DFT results

| compound | space group | case | functional | remark | net magnetization [μB/atom] | observed |
|---|---|---|---|---|---|---|
| Ta₄NbFe | C2/m | - | r²SCAN+rVV10 | - | 0.09 | - |
| Ba2UCuO6 | I4/mmm | - | PBEsol | - | 0.10 | - |
| CrTi₂HfN₄ | Cmmm | -1% uniaxial strain along [010] | PBEsol | - | 0.12 | - |
| Fe2PtNi5 | Cmmm | - | LDA | - | 1.14 | - |
| LaMnAl4 | Pmma | - | PBEsol | - | 0.26 | - |
| MnO | Cm | at 4 GPa | BLYP | - | 0.00 | - |
| Fe₂Cu₄Al₅In₃ | C2 | - | PBEsol | - | 0.07 | - |
| CuMg₃O₄ | R-3m | on the lattice of CdMg3O4 | r²SCAN | - | 0.12 | - |
| RuNi₁₂Ga₃ | P4/mmm | - | PBEsol | - | 0.05 | - |
| quaternary Heusler MnFeCoGa | F-43m | +1.5% biaxial strain in the (001) plane | LDA | - | 0.77 | unstrained MnFeCoGa (F-43m): saturation moment per atom = 0.8025 μB (5 K, SQUID magnetometry) |
| MnPt₄Zn₃ | Pmmm | - | HSE06 | - | 0.60 | - |
| Co₃Ir₃Al₅Ge | Cmm2 | - | LDA | - | 0.08 | - |
| LaMnIn₅ | P4/mmm | -0.5% biaxial strain in the (100) plane | WC | - | 0.39 | - |
| La₂CrCu₃P₄ | P-4m2 | - | rMGGAC | - | 0.01 | - |
| V₂Cu₃Ni₃ | Pmmm | +3.6% uniaxial strain along [010] | TASK | - | 0.65 | - |
| Fe₃Ge₂ | R-3m | spins up-up-down | PBEsol | doubtful | 0.01 | Fe1.5Ge (alloy, Ni2In type, P63/mmc): saturation moment per atom = 0.84 μB |
| CrRhAs | P-62m | spins up-up-down | LDA | - | 0.28 | - |
| La2Fe3ZnSb4 | P-4m2 | - | PBEsol | - | 0.23 | - |
| ZrFeOs₂B₂ | Cmmm | spins 120° spiral | r²SCAN | - | 0.00 | - |
| LaMnSiN | P4/nmm | -1.2% uniaxial strain along [001] | PBEsol | - | 0.31 | - |
| Co₄Al₃Ge | P4/mmm | at 10 GPa | r²SCAN | - | 0.20 | - |
| Ba₂CaRuSe₆ | I4/m | -1.2% biaxial strain in the (001) plane | r²SCAN | - | 0.00 | - |
| BaSrCrNbO₆ | F-43m | spins alternating (111) planes | GAM | - | 0.00 | - |
| Pd₆Co | C2/m | on the lattice of Pd6Pt | r²SCAN | - | 0.61 | - |
| HfMnCoRh | F-43m | - | PBEsol+SOC | - | 1.24 | - |
| CoO | P4₂/mmc | - | PBEsol | doubtful | 0.28 | - |
| D019 Fe₃Ge | - | - | MS-PBEl | - | 1.65 | saturation moment per atom = 1.65 μB (Ni3Sn type (D019), extrapolated to 0 K) |
| V4CdO10 | Amm2 | +0.75% uniaxial strain along [001] | HSE06 | - | 0.13 | - |
| BiVCl6 | R-3 | -2% uniaxial strain along [0001] | BEEF-vdW | - | 0.25 | - |
| Sr3MgFe2O9 | P-3m1 | -4.5% biaxial strain in the (0001) plane, other dimensions held | HSE06 | - | 0.00 | - |
| Ti₄Nb₄Mo₄CoCu₃ | P-43m | - | PBEsol | - | 0.07 | - |
| La₂NiFeSi₄ | Amm2 | - | PBEsol | - | 0.12 | - |